{"formula": "Na2CrO4", "sg": "R-3", "case": "+0.5% biaxial strain in the (0001) plane", "xc": "HSE06", "calculated minimum direct band gap [eV]": 4.417}
{"formula": "zirconium oxide (Zr₃O)", "sg": "P6₃22, #182", "case": "+3% equibiaxial strain in (112̄0)", "xc": "revTPSS", "calculated Eg [eV]": 0.00}
{"formula": "lead indium oxide (Pb₂In₂O₅)", "sg": "Immm, #71", "xc": "DD-r2SCANH", "calculated minimum direct band gap [eV]": 2.525}
{"formula": "BaYSe2H", "sg": "P4/mmm", "case": "on the lattice of BaYSe2F", "xc": "LDA", "calculated Eg [eV]": 1.41}
{"formula": "scandium hafnium phosphide (ScHfP₂)", "sg": "R3̄m, #166", "xc": "N12", "formation energy per atom [eV atom⁻¹]": -1.46}
{"formula": "Pt₅Cu intermetallic", "sg": "P4/mmm, #123", "xc": "OFR2", "density of electronic states g(E) within roughly 0.2 eV on either side of the Fermi level [states/eV per atom]": 1.456}
{"formula": "iron cobalt boride (Fe₂CoB₂)", "sg": "Immm, #71", "xc": "N12", "calculated Eg [eV]": 0.00}
{"formula": "tin magnesium oxide (SnMgO₂)", "sg": "P2₁/m, #11", "xc": "PBEsol", "harmonic mean of the directional hole effective masses [m_e]": 1.197}
{"formula": "C₈H₃₂B₆CrO₂", "sg": "P2₁/c, #14", "xc": "r2SCAN", "remark": "not the ground state; doubtful: the run may have ended in a false, metastable or unconverged electronic or spin state", "net spin moment [μ_B/atom]": 0.04}
{"formula": "Mg₃Zn₃Se₂Te₄", "sg": "P3m1, #156", "xc": "HSE06", "formation energy per atom [eV atom⁻¹]": -0.93}
{"formula": "SrNiPdGaSi", "sg": "Pma2", "xc": "HSE06", "volume [Å^3/atom]": 18.1}
{"formula": "In3Se", "sg": "R-3m", "xc": "LDA", "remark": "doubtful: it includes the strain energy of another functional's geometry", "formation energy per atom [eV atom⁻¹]": -0.21}
{"formula": "CoTiCl6", "sg": "R-3", "case": "on the lattice of MnTiCl6", "xc": "LDA", "net spin moment [μ_B/atom]": 0.38}
{"formula": "CaCr2S4", "sg": "P2/m", "case": "spins parallel", "xc": "AM05", "volume [Å^3/atom]": 19.2}
{"formula": "iron thallium sulfide (Fe₂TlS₃)", "sg": "Cmcm, #63", "xc": "PBEsol+DMFT", "largest long-lived d-shell local moment in the paramagnetic state [Bohr magnetons]": 0.523, "largest instantaneous d-shell magnetic moment [Bohr magnetons]": 1.913, "quasiparticle mass enhancement": 1.642}
{"formula": "ruthenium iridium nickel germanide (RuIr₃Ni₄Ge₄)", "sg": "P3m1, #156", "xc": "PET-OMat-S (machine-learned potential)", "formation energy per atom [eV atom⁻¹]": -0.13}
{"formula": "SrCaSiO₄", "sg": "Cmcm, #63", "xc": "PBEsol", "formation energy per atom [eV atom⁻¹]": -3.00}
{"formula": "PbHg2S2Se", "sg": "C2", "xc": "rev-vdW-DF2", "harmonic mean of the directional hole effective masses [m_e]": 0.613}
{"formula": "BaAgAuSiTe3Se", "sg": "P1", "xc": "r2SCAN", "calculated Eg [eV]": 0.44}
{"formula": "niobium iridium silicide (NbIrSi)", "sg": "F4̄3m, #216", "xc": "HSE06", "calculated Eg [eV]": 1.15}
{"formula": "Au₃Ni₄ intermetallic", "sg": "C2/m, #12", "xc": "PBEsol", "formation energy per atom [eV atom⁻¹]": 0.10}
{"formula": "SiGe₃N₄O₂", "sg": "P1, #1", "case": "+1.5% equibiaxial strain in (001)", "xc": "evGW@r2SCAN", "calculated Eg [eV]": 6.05}
{"formula": "6H-SiC", "sg": "P6₃mc, #186", "case": "[112̄0]–[11̄00] shear strain: +5.4%", "xc": "TM", "harmonic mean of the directional hole effective masses [m_e]": 0.646, "E_strain [meV atom⁻¹]": 17.80, "shear stress [GPa]": 10.30, "observed": "unstrained SiC (6H, P63mc): hole mass 1 m_e (single overall value)"}
{"formula": "double perovskite Cs₂NaBiBr₆", "xc": "HSE06", "calculated minimum direct band gap [eV]": 4.103, "harmonic mean of the directional hole effective masses [m_e]": 1.899}
{"formula": "tetragonal AgInSe₂", "case": "-0.5% equibiaxial strain in (110)", "xc": "LDA", "volume [Å^3/atom]": 27.1, "observed": "unstrained AgInSe2 (I-42d): volume 27.27 Å³/atom (diffraction)"}
{"formula": "Fe₆BGe₂", "sg": "P6̄2m, #189", "xc": "r2SCAN", "compression modulus [GPa]": 179}
{"formula": "barium calcium manganese arsenide (BaCaMn₄As₄)", "sg": "Pm, #6", "case": "-1% equibiaxial strain in (001)", "xc": "HSE06", "remark": "doubtful: the result may have an error that comes from the set-up or the analysis", "net spin moment [μ_B/atom]": 0.02}
{"formula": "γ-MoC", "sg": "P6̄m2, #187", "case": "[0001]–[112̄0] shear strain: +1.8%", "xc": "HSE06", "density of electronic states g(E) within roughly 0.2 eV on either side of the Fermi level [states/eV per atom]": 0.154, "mean Fermi speed [10⁵ m/s]": 6.428, "E_strain [meV atom⁻¹]": 3.066, "shear stress [GPa]": 5.386}
{"formula": "Nb₃Mn₅Co₃Zn intermetallic", "sg": "P3m1, #156", "xc": "PBEsol", "lattice parameter along the a axis [Å]": 4.699, "c-axis lattice parameter [Å]": 7.677, "mass per unit volume [g/cm3]": 9.000, "average nearest-neighbor distance ⟨dNN⟩ [Å]": 2.439}
{"formula": "C₁₁H₁₇NO₃", "sg": "P1, #1", "xc": "HSE06+BSE", "binding energy Eb of the lowest-energy direct exciton [eV]": 2.076, "optical gap (lowest bright exciton) [eV]": 4.004, "refractive index at 589 nm including excitonic effects": 1.712}
{"formula": "TiRhCoGe", "sg": "R3m", "case": "-0.8% biaxial strain in the (0001) plane", "xc": "HSE06", "calculated Eg [eV]": 0.98}
{"formula": "IrSn intermetallic", "sg": "R3̄m, #166", "xc": "PBEsol", "compression modulus [GPa]": 180}